| formula | space group | case | measured | functional | volume [Å³ per atom] |
|---|---|---|---|---|---|
| MgZrGa6 | C2/m | C2/m order | - | GGA-PBEsol | 17.0 |
| MgHf4Co5 | P4/mmm | - | - | r²SCAN | 15.0 |
| Zr4SnC2Sb | P-6m2 | at 6 GPa | - | MS-B86bl | 17.2 |
| MnFe2 | Fmmm | +1.6% biaxial strain in the (001) plane | - | GGA-PBEsol | 10.9 |
| C6Cl2N4S2 | P2_1/c | at 6 GPa | C6Cl2N4S2 (P21/c) at ambient pressure: volume = 15.53 Å³/atom (293 K, diffraction) | rVV10 | 12.6 |
| C16H11N3 | P-1 | at 3 GPa | C16H11N3 (P-1) at ambient pressure: volume = 9.89 Å³/atom (293 K, diffraction) | HSE06+D3 | 8.4 |
| MoNi2Cu | I4/mmm | - | - | MACE-MPA-0 (machine-learned potential) | 12.3 |
| V2Co4PtGeSi4 | I4mm | at 10 GPa | - | PET-OMat-S (machine-learned potential) | 11.5 |